Compound & Space group & System & Functional & Volume [Å³ per atom] & measured \\
\hline
ordered W$_{0.25}$Mo$_{0.75}$S$_{2}$ & #44 & (010) in-plane biaxial strain of +0.5% & PBE+D3(BJ) & 17 & - \\
ordered NiSi$_{0.25}$Ge$_{0.75}$ & #6 & (100) in-plane biaxial strain of -1.6% & PBEsol & 13 & - \\
B2 CsI & - & - & MS2 & 49 & volume 47.62 Å³/atom (diffraction) \\
Ti$_{8}$CN$_{7}$ & #65 & (001) in-plane biaxial strain of +2% & r2SCAN & 10 & - \\
Sc$_{3}$Ga$_{3}$WO$_{12}$ & #146 & - & PBE & 11 & - \\
ordered Cd$_{0.5}$Hg$_{0.5}$Te & #156 & at a pressure of 2 GPa & Stillinger-Weber (force field) & 32 & - \\
half-Heusler LiAuSb & - & - & r2SCAN & 22 & - \\
Ba$_{2}$ZrNbO$_{6}$ & #123 & - & PBEsol & 14 & - \\
CdMn$_{3}$Te$_{4}$ & #164 & at a pressure of 1.5 GPa & PBE & 24 & - \\
PrCrTeO₆ & P3̄1c & - & PBE+U & 14 & - \\
Ti & #225 & - & MACE-MPA-0 (machine-learned potential) & 17 & Ti (P63/mmc): volume 17.66 Å³/atom (diffraction) \\
Li$_{3}$Ag$_{2}$F$_{5}$ & #71 & (001) in-plane biaxial strain of -0.8% & PET-MAD-S 1.6 (machine-learned potential) & 10 & - \\